InBAsSb in Pmm2, #25 by PET-OMat-S (machine-learned potential) => volume 23.3 Å3/atom
Pb2SnTiO6 in Fm-3m by MACE-MPA-0 (machine-learned potential) => volume 13.3 Å3/atom
Pb7Bi4Se13 in C2/m, #12, ε_[100] = +0.5%, uniaxial by LDA => volume 27.6 Å3/atom; vs observed: unstrained Pb7Bi4Se13 (C2/m): volume = 28.80 Å³/atom (300 K, diffraction)
TaTiV2O8 in Cm, #8, -1% (001) biaxial strain by PBEsol => volume 11.8 Å3/atom
monoclinic KO3Cl in P21/m, #11 by rSCAN => volume 16.7 Å3/atom; vs observed: volume = 17.05 Å³/atom (diffraction)
MoSSe in P3m1, #156 by PET-OMAD-S+D3(BJ) (machine-learned potential) => volume 17.4 Å3/atom
B1 HfC, ε_[001] = +1%, uniaxial by AM05 => volume 12.3 Å3/atom
rutile TiO2, under 3 GPa by Buckingham (force field) => volume 10.0 Å3/atom; vs observed: TiO2 (P42/mnm) at ambient pressure: volume = 10.41 Å³/atom (diffraction)
TiNbSiGe in Pmm2, #25, -2% (001) biaxial strain by PBE => volume 15.8 Å3/atom
InAlPSb in Pmm2, #25, under 1 GPa by PBEsol => volume 21.3 Å3/atom
ordered AlP0.5As0.5 in R3m, #160, ε_[11-20] = +1.5%, uniaxial by GFN1-xTB (tight binding) => volume 21.6 Å3/atom
Mg2CdZnO4 in P4/mmm, at 6 GPa by PBEsol => volume 10.3 Å3/atom